Simulation summary

hafnium oxide [P4$_{2}$/nmc, no. 137] (+2% [001] uniaxial strain, lateral dimensions fixed) was studied in PBEsol, where its mean nearest-neighbour distance equals 2.051 Å, its smallest first-neighbour distance of oxygen equals 2.051 Å and its distance from oxygen to the furthest atom in its first coordination sphere equals 2.051 Å.

Within AM05, Mg3CdO4 [Pm-3m] is found to have a calculated E$_{g}$ (direct) of 3.050 eV.

A sheet of TiSe2 (+0.5% biaxial strain in its plane) was studied in GFN1-xTB (tight binding) (remark: doubtful: so small a gap may close between the k-points), where its calculated electronic band gap equals 0.03 eV.

Within optB88-vdW, HfTaNbC3 [P-3m1] (P-3m1 order with 33% unlike pairs) (remark: doubtful: it includes the strain energy of another functional's geometry) is found to have an energy relative to the P3m1 ordering of 3.927 meV atom⁻¹.

Within PBE, CdSiZn [P-6m2, no. 187] is found to have an E$_{f}$ of 0.28 eV per atom.

Within PET-OMAD-S (machine-learned potential), NbScSn$_{4}$ [F222, no. 22] is found to have a bulk elastic modulus of 91 GPa.

MgZn2S3 [Cm] (Cm order) was studied in HSEsol, where its calculated electronic band gap equals 3.65 eV.

Within LDA, Br$_{3}$Mg$_{2}$PbSb [P4/mmm, no. 123] (under 0.5 GPa pressure) is found to have an electronic density of states near the Fermi level (within about 0.2 eV) of 0.138 states/eV per atom.

Within SevenNet-l3i5 (machine-learned potential), CoNiPt$_{2}$ [P2/m, no. 10] is found to have a min. optical phonon freq. at Γ (imag. as negative) of 28.06 cm-1.

silver antimony telluride [P4$_{2}$/mmc, no. 131] was studied in r2SCAN, where its atomic volume equals 28.0 Å³/atom. Experiment gives AgSbTe2 (P4/mmm) a volume of 27.91 Å³/atom (293 K, diffraction).

B$_{4}$GaP$_{5}$ [Cm, no. 8] (strained +3.6% in shear between [001] and [010]) was studied in GFN1-xTB (tight binding), where its hole effective mass m$_{h}$* harmonically averaged over directions equals 0.248 m_0, its energy relative to the unstrained structure equals 4.474 meV atom⁻¹ and its shear stress σ$_{s}$ equals 2.873 GPa.

Sn2ZnTe3 [P-3m1] was studied in PET-MAD-S 1.6 (machine-learned potential), where its elastic tensor component C$_{44}$ equals 21.56 GPa, its Poisson's ratio ν$_{H}$ in the Hill approximation equals 0.339, its longitudinal sound speed in the polycrystalline material equals 3.137 km/s, its v$_{t}$ (polycrystal) equals 1.549 km/s and its Debye temperature Θ$_{D}$ from the average sound velocity equals 168.3 K.

Within PBE+U, Se$_{5}$TaV [C2/m, no. 12] is found to have an electronic density of states near the Fermi level (within about 0.4 eV) of 0.407 states/eV per atom, a spin polarisation in the vicinity of the Fermi level of 30.67 % and a largest single-site spin moment (m$_{max}$) of 1.819 Bohr magnetons.

BRe$_{3}$ [Cmcm, no. 63] was studied in r2SCAN, where its atomic volume equals 12.3 Å³/atom. Experiment gives it a volume of 12.21 Å³/atom (diffraction).

Within r²SCAN0, marcasite-type ruthenium diarsenide [Pnnm, no. 58] is found to have a calculated electronic band gap of 1.87 eV. As measured, it has a band gap of 0.69 eV (powder, temperature-dependent resistivity).

ordered Sn$_{0.25}$Si$_{0.75}$O$_{2}$ [R3m, no. 160] was studied in PBE+D3, where its conduction-band effective mass equals 0.70 m_0.